First-principles data

Within HSE06 hybrid DFT, spinel CdIn2O4 (Fd-3m) (+0.5% uniaxial strain along [001]) is found to have a computed E_gap of 2.53 eV.
Within PBEsol+DMFT, Cd3 Nb1 (Pm3̄m) is found to have a computed E_gap of 0.00 eV.
Within DFT (PBEsol), Ag1 Au1 Hf8 Rh2 (I4/mmm) ((110) biaxial strain, ε∥ = -3%, ε⊥ = 0) is found to have a computed E_gap of 0.00 eV.
Experiment gives Al1 Cu1 S2 (chalcopyrite, I-42d) a band gap of 3.49 eV (300 K, direct, electroreflectance). Al1 Cu1 S2 (R3̄m) was studied in DSH, where its computed E_gap equals 3.02 eV.
Experimentally, unstrained Ag1 Al1 O2 (Pna21) has a band gap of 2.95 eV (powder). Ag1 Al1 O2 (P6₃/mmc) (uniaxial strain ∥ [0001]: +1%) was studied in r2SCAN meta-GGA, where its computed E_gap equals 1.80 eV.
LiCa4B3N6 (Im-3m) was studied in DFT-LDA, where its computed E_gap equals 2.24 eV.
Bi1 Cl6 Mg1 Rb1 (P312) was studied in HSE06 hybrid DFT, where its computed E_gap equals 4.97 eV.
Al2 Cd1 Ga2 O8 Zn1 (C2/m) was studied in EV93, where its computed E_gap equals 2.30 eV.
Within mBEEF, Pb4 S1 Se2 Te1 (Pm) is found to have a computed E_gap of 1.24 eV.
Pb5 S3 Se2 (R3̄m) was studied in PBEsol0, where its computed E_gap equals 1.11 eV.
Within rev-vdW-DF2, Sn1 Ta1 V2 (Cmcm) ((001) biaxial strain, ε∥ = -2.25%, ε⊥ = 0) is found to have a computed E_gap of 0.00 eV.
BaSrO4 (Pmmn) (2 + 2 superlattice) was studied in HSE06 hybrid DFT, where its computed E_gap equals 3.96 eV.
Pd1 Sb3 Ta2 (P4̄m2) was studied in DFT (PBEsol), where its computed E_gap equals 0.00 eV.
Within vdW-DF2, Rb2NaCaF6 (Fm-3m) (at 6 GPa) is found to have a computed E_gap of 0.00 eV.
Within DFT-LDA, F1 Si1 Sr1 (R3̄m) is found to have a computed E_gap of 0.34 eV.
As1 Au2 Cu1 Te4 (I4̄2m) was studied in r2SCAN meta-GGA, where its computed E_gap equals 0.00 eV.